PBEsol predicts that tetragonal Hf2KO6Sc (I-42m, #121) has a computed VBM–CBM gap of 3.20 eV.

PBEsol predicts that CuPt-ordered GaP0.5As0.5 (R3m, #160) (+1% (0001) biaxial strain) has a computed VBM–CBM gap of 0.85 eV. Experiment gives unstrained GaP0.5As0.5 (alloy, F-43m) a band gap of 2.05 eV.

HSE06@PBE predicts that trigonal ordered GaTe0.5Se0.5 (P3m1, #156) ([11-20] axis strained uniaxially by +0.8%) has a computed VBM–CBM gap of 0.48 eV. When GaTe0.5Se0.5 (alloy, monoclinic, C2/m) is measured, the band gap is 1.8 eV (nanostructure, photoluminescence).

PBE predicts that SnGe2Te3 (P-3m1) (+1% biaxial strain in the (0001) plane) has a computed VBM–CBM gap of 0.28 eV.

RPBE gives CoRh (P4/mmm) (at 12 GPa) a computed VBM–CBM gap of 0.00 eV.

HSEsol gives trigonal MoPtSe2Te2 (P3m1, #156) a computed VBM–CBM gap of 0.00 eV.

PBE predicts that monoclinic Ge2InSbTe5 (Cm, #8) (+1.5% (100) biaxial strain) has a computed VBM–CBM gap of 0.28 eV.

HSE06@PBE gives tetragonal HfO9Pb3Zr2 (P4/mmm, #123) a computed VBM–CBM gap of 3.41 eV.

HSE06@PBE gives tetragonal CMg2Na2S (P4mm, #99) (+0.75% (001) biaxial strain) a computed VBM–CBM gap of 1.30 eV.

LAK gives hexagonal NiSc6Te2 (P-62m, #189) ([11-20] axis strained uniaxially by -0.8%) a computed VBM–CBM gap of 0.00 eV. Experiment gives unstrained NiSc6Te2 (P-62m) a band gap of 0 eV (a metal, no gap).

PBE predicts that NbCu2 (Fd-3m) has a computed VBM–CBM gap of 0.00 eV.

LAK predicts that orthorhombic LFP (LiFePO4) (Pnma, #62) ((001) in-plane biaxial strain of +1%, no out-of-plane cell relaxation) has a computed VBM–CBM gap of 1.20 eV.

GW (G0W0 from PBE) predicts that antifluorite Li2Se (Fm-3m) has a computed VBM–CBM gap of 4.46 eV.

PBE gives hexagonal ordered Na0.5Li0.5Te (P63/mmc, #194) (P = 1.5 GPa) a computed VBM–CBM gap of 0.00 eV.

r²SCAN gives orthorhombic ordered InTe0.5S0.5 (Ima2, #46) a computed VBM–CBM gap of 0.18 eV.

LDA predicts that monoclinic CuO2Zn (P21/m, #11) has a computed VBM–CBM gap of 0.00 eV.